Computed values

CaZnSi$_{2}$O$_{6}$ (space group C2/c) was studied in r2SCAN, where its K$_{0}$ equals 91 GPa. Experiment gives CaZnSi2O6 (C2/c) a bulk modulus of 109.6 GPa (single crystal, high-pressure single-crystal X-ray diffraction).

RbCuFeBr5 (space group P1) was studied in r²SCAN+U+rVV10, where its average partial charge on rubidium by Bader partitioning equals 0.86 e, its average partial charge on copper by Bader partitioning equals 0.82 e, its average partial charge on iron by Bader partitioning equals 1.23 e and its average partial charge on bromine by Bader partitioning equals -0.58 e.

CaLaRu$_{2}$Sn$_{2}$ (space group P4mm) was studied in r2SCAN, where its CIE 1976 lightness equals 74, its a* equals 1, its b* equals 2 and its chroma C* equals 2.

Rb$_{3}$Sb$_{2}$I$_{6}$Cl$_{3}$ (space group P$\bar{3}$m1) was studied in r²SCAN+rVV10, where its energy above the convex hull equals 36 meV atom⁻¹, its cohesive energy (E$_{coh}$) equals 2.65 eV atom⁻¹, its calculated density equals 4.07 g/cc and its E$_{form}$ (SOC) equals -1.160 eV atom⁻¹.

Within r2SCAN, Sr$_{2}$CoGa$_{3}$ (space group P6$_{3}$/mmc) is found to have a net magnetization of 0.00 μ_B/atom.

Pb$_{6}$(Te$_{2}$O$_{6}$)(TeO$_{3}$)$_{2}$Br$_{4}$ (space group C2/m) was studied in r2SCAN, where its effective mass of holes at 7° to the bc-plane normal equals 2.1 m₀, its b-axis hole effective mass equals 3.7 m₀ and its hole effective mass at 7° from the c axis equals 4.8 m₀.

Within r2SCAN, Mg11Pd4In9 (space group Cmmm) is found to have a product of resistivity and electron mean free path along the least favourable axis of 21.6 ×10⁻¹⁶ Ω m².

AgBeF$_{3}$ (space group C2/c) was studied in HSE06, where its calculated band gap equals 4.24 eV.

Within r²SCAN+rVV10, K$_{4}$La$_{3}$YS$_{8}$ (space group R$\bar{3}$m) is found to have an energy separation ΔE to the next valence band of 0.00 eV.

Na$_{3}$TaS$_{4}$ (space group Fdd2) was studied in r²SCAN with spin–orbit coupling, where its spin-orbit-induced spin splitting in the valence band equals 3 meV and its spin-splitting energy ΔE (CB) equals 0.00 meV.

CaYAgSn (space group F$\bar{4}$3m) was studied in r2SCAN, where its enthalpy of formation equals -0.59 eV atom⁻¹.

Within r2SCAN, Zr3Zn (space group Pm-3n) is found to have a real dielectric function ε$_{1}$(633 nm) of -12 and an imaginary part of the dielectric function at 633 nm of 25.

Sc$_{2}$Ni$_{3}$B$_{6}$ (space group Cmmm) was studied in r2SCAN, where its abs. cross section per particle volume (small sphere in water, 400–700 nm) equals 18 μm²/μm³ and its abs. cross section per particle volume (small sphere in water, 700–1350 nm) equals 4.6 μm²/μm³.

ordered PtTe$_{1.5}$S$_{0.5}$ (space group C2/m) was studied in r²SCAN+rVV10, where its Fermi-level DOS projected onto Pt 5d orbitals (per eV per Pt atom) equals 0.11, its Fermi-level DOS projected onto Te 5s orbitals (per eV per Te atom) equals 0.005, its Fermi-level DOS projected onto Te 5p orbitals (per eV per Te atom) equals 0.24 and its Fermi-level DOS projected onto S 3p orbitals (per eV per S atom) equals 0.16.

Within r2SCAN, Ti$_{3}$Rh$_{4}$Au (space group P4/mmm) is found to have an interband part of Im ε(ω) at a photon energy of 0.5 eV of 39, an interband part of Im ε(ω) at a photon energy of 0.75 eV of 39, an interband part of Im ε(ω) at a photon energy of 1 eV of 38, an interband part of Im ε(ω) at a photon energy of 1.25 eV of 34, an interband part of Im ε(ω) at a photon energy of 1.5 eV of 34 and an interband part of Im ε(ω) at a photon energy of 2 eV of 33.

Within r2SCAN, InNbO$_{4}$ (space group Cmcm) is found to have a number of electrons in occupied 5s states per In atom of 0.5, an occupied In 5s band center relative to the valence band maximum of -4.95 eV, a number of electrons in occupied 5p states per In atom of 0.7, an occupied In 5p band center relative to the valence band maximum of -3.27 eV, a number of electrons in occupied 4d states per Nb atom of 2.6 and an occupied Nb 4d band center relative to the valence band maximum of -2.93 eV.

Within r²SCAN+rVV10 shifted to the HSE06 gap, Tl$_{3}$HoSb$_{2}$Se$_{6}$ (space group C2/m) is found to have a long-wavelength limit of the optical refractive index n$_{∞}$ of 3.72, an ε$_{∞}$ of 13.8, a refractive index n (λ = 589 nm) of 4.98, a long-wavelength birefringence of 0.070, a Δn at 589 nm of 0.095 and a lowest photon energy with direct absorption coefficient α$_{dir}$ ≥ 1 μm⁻¹ of 1.58 eV.

LaZnAlGe2 (space group P3m1) was studied in r2SCAN, where its R at λ = 450 nm equals 51 %, its R at λ = 550 nm equals 48 %, its R at λ = 633 nm equals 46 % and its R at λ = 650 nm equals 46 %.

LiCuNiF$_{6}$ (space group P4$_{2}$nm) was studied in r²SCAN+U, where its mean Bader basin volume V$_{Bader}$ of Li equals 2.9 Å3, its mean Bader basin volume V$_{Bader}$ of Cu equals 7.1 Å3, its mean Bader basin volume V$_{Bader}$ of Ni equals 8.5 Å3 and its mean Bader basin volume V$_{Bader}$ of F equals 12.5 Å3.

Within r²SCAN+U, LiCuMnCl4 (space group Imma) is found to have an electron effective mass m* of 1.20 m₀.

Within HSE06, Cs$_{3}$K$_{2}$AuBi$_{2}$ (space group R$\bar{3}$m) is found to have a calculated smallest valence-to-conduction band separation at the same k-point of 1.53 eV, a calculated band gap with SOC of 0.63 eV and a calculated lowest direct energy gap with spin–orbit effects of 1.14 eV.

AgIn$_{3}$Bi$_{2}$ (space group Cmcm) was studied in r²SCAN+rVV10, where its V$_{zz}$(Ag) equals -4.85 ×10²¹ V/m², its electric field gradient asymmetry η at the silver nucleus equals 0.70, its V$_{zz}$(Bi) equals 37.4 ×10²¹ V/m², its electric field gradient asymmetry η at the bismuth nucleus equals 0.03, its magnitude of e²qQ/h at the Bi site equals 382 MHz and its highest Bi NQR frequency equals 63.6 MHz.

Within r2SCAN, Zr$_{2}$Ni$_{2}$Si$_{3}$ (space group Cmcm) is found to have a plasma energy of 2.10 eV, a √⟨v_F²⟩ of 2.58 ×10⁵ m/s, a λ × ρ$_{0}$ of 33.7 ×10⁻¹⁶ Ω m², a min. plasma freq. of 1.50 eV, a largest intraband plasma frequency of 2.35 eV and a ρ × λ (best axis) of 26.9 ×10⁻¹⁶ Ω m².

Within r2SCAN, CaIn$_{4}$Sn (space group Cmcm) is found to have a product of resistivity and electron mean free path along the least favourable axis of 15.4 ×10⁻¹⁶ Ω m².

Within r²SCAN+rVV10, Ag$_{2}$NpI$_{8}$ (space group C2/m) is found to have an in-plane conduction-band effective mass of 17 m₀, an electron DOS effective mass of 8.1 m₀, an effective density of states in the conduction band at 300 K of 5.7e+20 per cm³, an energy separation to the next conduction band of the same spin of 0.04 eV, a hole effective mass m$_{p}$* of 2.1 m₀ and an in-plane hole effective mass m*$_{h}$,∥ of 2.5 m₀.

Within r2SCAN, Ca5Pt2Bi (space group I4/mcm) is found to have an interband part of Im ε(ω) at a photon energy of 0.5 eV of 44, an interband part of Im ε(ω) at a photon energy of 0.75 eV of 36, an interband part of Im ε(ω) at a photon energy of 1 eV of 17, an interband part of Im ε(ω) at a photon energy of 1.25 eV of 11, an interband part of Im ε(ω) at a photon energy of 1.5 eV of 8.4 and an interband part of Im ε(ω) at a photon energy of 2 eV of 10.

Mn$_{3}$Ni$_{2}$RhAs$_{3}$ (space group Amm2) was studied in r2SCAN, where its elastic modulus c$_{11}$ equals 189 GPa, its elastic modulus c$_{12}$ equals 92.6 GPa, its elastic modulus c$_{13}$ equals 89.4 GPa, its elastic modulus c$_{22}$ equals 187 GPa, its elastic modulus c$_{23}$ equals 106 GPa and its elastic modulus c$_{33}$ equals 223 GPa.

Within r²SCAN+U+rVV10, Tl$_{3}$V$_{2}$Cl$_{9}$ (space group Cm) is found to have an average partial charge on thallium by Bader partitioning of 0.80 e, an average partial charge on vanadium by Bader partitioning of 1.76 e and an average partial charge on chlorine by Bader partitioning of -0.66 e.

Na$_{2}$CaOsO$_{6}$ (space group P2$_{1}$/c) was studied in r2SCAN, where its atomization energy per atom with SOC equals 4.71 eV atom⁻¹.

Within r2SCAN, La2Cu5Ge3 (space group Ibam) is found to have an enthalpy of formation of -0.47 eV atom⁻¹.

Within r2SCAN, YRu$_{2}$Ga$_{2}$B (space group P4/mmm) is found to have an interband part of Im ε(ω) at a photon energy of 0.5 eV of 48, an interband part of Im ε(ω) at a photon energy of 0.75 eV of 44, an interband part of Im ε(ω) at a photon energy of 1 eV of 36, an interband part of Im ε(ω) at a photon energy of 1.25 eV of 21, an interband part of Im ε(ω) at a photon energy of 1.5 eV of 14 and an interband part of Im ε(ω) at a photon energy of 2 eV of 15.

Within r2SCAN, La2AgPtO6 (space group C2/m) is found to have a V$_{zz}$(Ag) of -4.80 ×10²¹ V/m², an electric field gradient asymmetry η at the silver nucleus of 0.16, a V$_{zz}$(La) of -15.3 ×10²¹ V/m², an electric field gradient asymmetry η at the lanthanum nucleus of 0.89, a magnitude of e²qQ/h at the La site of 76.1 MHz and a highest La NQR frequency of 14.9 MHz.